According to r²SCAN, triclinic Na₉Li₁₉Si₇O₂₈ (No. 1) has a formation enthalpy of -2.4 eV per atom.
According to a hybrid's calculation of manganese's light (HSE06 ΔSCF on r2SCAN+U's structure, scaled to measurement), perovskite KMgF₃ has a photon energy of Mn(II) emission of 2.09 eV.
According to r2SCAN+rVV10, trigonal Sr₂SCl₂ (No. 164) has an exfoliation energy per unit area of 13.3 meV/Å^2.
At the r²SCAN level, cubic LiMg₂MnH₆ (No. 225) shows a magnetic moment per atom of 0.0 μ_B/atom.
According to r2SCAN+rVV10, the (110) surface of ThCoSi3 (I4mm) (no spin) has a surface energy σ of 1.8 J/m2.
According to r²SCAN, trigonal Li₂Ca₄O₅ (No. 164) has a formation enthalpy of -2.9 eV per atom.
At the r²SCAN level, SmNiGe (Pnma) shows a density of 8.46 g cm⁻³ and a density of states at the Fermi energy of 0.72 per eV per atom.
At the r²SCAN level, tetragonal Ce₂BiN₂ (No. 139) shows a calculated band-gap energy of 0.0 eV.
According to a learned potential, on slabs that it relaxed and DFT didn't, Gadox (Gd₂O₂S) has an average surface energy of the equilibrium crystal shape from slabs relaxed with a machine-learned potential rather than DFT of 0.95 J/m2, a Wulff area fraction of the main facet family from slabs relaxed with a machine-learning potential but not with DFT of 89 %, a flatness of the equilibrium crystal shape from slabs relaxed with a machine-learning potential rather than DFT of 1, an equilibrium morphology elongation (slabs optimised with an ML potential, not with DFT) of 1.12 and an ECS sphericity from MLFF-relaxed slabs without DFT relaxation of 0.84.
At the GGA-PBE level, F–Si–Si(O)–H dimers at −1% strain shows a destabilisation due to strain and steric congestion of 1.29 eV per dimer and an ionisation energy of 5.57 eV.
At the r2SCAN+rVV10 level, hexagonal Tl₃AsO₄ (No. 173) shows an atomic volume of 20 Å³/atom.
At the HSE (32% exact exchange) with Kumagai-Oba charge correction level, an impurity atom of carbon in the Al₃₄Ga₁₂In₂N₄₈ lattice shows a depth of the (+/−) charge transition level of 0.959 eV and an effective correlation energy U_eff of 0.0409 eV.